Simulation summary

Task: estimate the HSE06 result for a neutral vacancy on the Ta sublattice (V_Ta) in TaNi₇As₂ in #139 (50-atom host supercell, chemical potentials taken from the elemental phases) (remark: doubtful: it includes the strain energy of another functional's geometry).
Answer: formation enthalpy 1.21 eV

Task: estimate the LDA result for PbO (lead(II) oxide) in #19.
Answer: calculated E_g^dir 2.246 eV
When PbO (P4/nmm) is measured, the smallest direct gap is 2.84 eV (300 K, optical absorption).

Task: estimate the PBEsol result for the (010) facet of KNa₂P in #59 (16.0-Å-thick slab).
Answer: γ_surf 0.33 J/m^2

Q: What does PBEsol give for the (11-20) surface of CsMnBiCl6 in P312 (3.4 Å film)?
A: The calculated bandgap energy is 1.54 eV.

Q: What does HSE03 give for the (100) facet of WCoPt₂ in #139 (7.5-Å-thick slab)?
A: The net spin moment is 0.37 μB/atom.

Task: estimate the rev-vdW-DF2 result for the (100) facet of ordered Ga₀.₇Al₀.₃ in #12 (22.2-Å-thick slab) (remark: doubtful).
Answer: electronic DOS in a window of about ±0.2 eV centered on the Fermi energy 0.354 states/eV per atom

Q: What does PBEsol give for the (100) facet of RbNa₂NiO₂ in #139 (6.9-Å-thick slab)?
A: The γ_surf is 0.43 J/m^2.

Task: estimate the MS-B86bl result for a neutral Mo antisite on the W site (Mo_W) (next to 4 Mo and 4 W) in ordered W₀.₇₅Mo₀.₂₅ in #225 (32-atom supercell) (remark: doubtful).
Answer: electronic DOS in a window of about ±0.4 eV centered on the Fermi energy 0.558 states/eV per atom

Task: estimate the r2SCAN result for Cl substituting for S (site 1 of 2) in Ag2HgSnS3Se in Cm (1 in 12).
Answer: length of lattice vector a 8.475 Å, cell length b 8.213 Å, lattice parameter c 7.338 Å, mean distance between the dopant and its 4 nearest neighbours 2.962 Å and relative variation of the volume per atom 2.352 %

Q: What does HSE06 give for ordered PbS₀.₅Te₀.₅ in #12?
A: The calculated bandgap energy is 1.04 eV.

Task: estimate the PBEsol result for SrIrNiZn in #160.
Answer: volume per atom 19.8 Å³/atom

Q: What does LDA give for ordered Mg₀.₆Cd₀.₂Hg₀.₂Se₀.₂Te₀.₈ in #8 (remark: doubtful: it includes the strain energy of another functional's geometry)?
A: The alloy formation enthalpy from the Imm2 parent compounds Cd₄HgSeTe₄ and Mg₄HgSeTe₄ is -3.631 meV atom⁻¹.

Q: What does MACE-MPA-0 (machine-learned potential) give for VNi8 in I4/mmm?
A: The volume per atom is 11.1 Å³/atom.

Task: estimate the r2SCAN+SOC result for the (001) facet of LaRhBN in #129 (22.4-Å-thick slab).
Answer: electronic DOS in a window of about ±0.2 eV centered on the Fermi energy 0.222 states/eV per atom

Q: What does PET-OMat-S (machine-learned potential) give for a neutral Si interstitial in Ge3Si2 in Imm2 (30-atom cell, Ge-rich)?
A: The formation enthalpy is 3.30 eV.

Task: estimate the r2SCAN result for Cs2MgZnAg2S4 in C222.
Answer: absorption edge at α = 10 μm⁻¹ 3.627 eV, optical reflectance for 589 nm light 15.64 %, real refractive index (589 nm) 2.308, imaginary refractive index (589 nm) 0.000, real refractive index (193 nm) 1.903 and imaginary refractive index (193 nm) 1.305

Q: What does LDA give for a neutral Si interstitial in Hf4SiN3 in P63/mmc (48-atom cell)?
A: The electronic DOS in a window of about ±0.4 eV centered on the Fermi energy is 0.366 states/eV per atom.

Q: What does HSE12s give for a (0001) thin film of VSn₂ (thickness ~7 Å, Ge replacing the outermost Sn atoms) (remark: doubtful: the run may have ended in a false, metastable or unconverged electronic or spin state)?
A: The electronic DOS in a window of about ±0.2 eV centered on the Fermi energy is 0.389 states/eV per atom, the spin polarization P close to the Fermi level is -11.59 % and the largest on-site spin moment is 2.624 μB.

Q: What does OFR2 give for BeZn₃Se₃S in #160?
A: The CBM effective mass is 0.17 m_e.

Q: What does TASK give for the (010) facet of ordered In₀.₅Al₀.₅P₀.₅Sb₀.₅ in #9 (8.5-Å-thick slab)?
A: The E_vac − E_VBM is 5.27 eV.

Task: estimate the HSE06 result for Mo incorporated on the Nb sublattice (Mo_Nb) (site 1 of 2) in Nb₃Ni₅Sb₅ in #5 (1-in-6 replacement).
Answer: calculated largest E_g near the Fermi energy 0.550 eV and calculated E_LUMO − E_HOMO 0.000 eV

Task: estimate the PBEsol result for AlSnS₂ in #140.
Answer: volume per atom 23.0 Å³/atom

Task: estimate the r2SCAN result for a neutral vacancy on the H sublattice (V_H) (site 1 of 2) in Li₃H₃N₂ in #6 (32-atom host supercell, chemical potentials taken from the elemental phases).
Answer: formation enthalpy 2.23 eV

Q: What does GW (G₀W₀@HSE06) give for a neutral vacancy on the S sublattice (V_S) (next to 1 Hg and 3 Zn) in ordered Cd₀.₂₅Hg₀.₅Zn₀.₂₅S in #160 (32-atom supercell)?
A: The calculated largest E_g near the Fermi energy is 1.700 eV and the calculated E_LUMO − E_HOMO is 1.700 eV.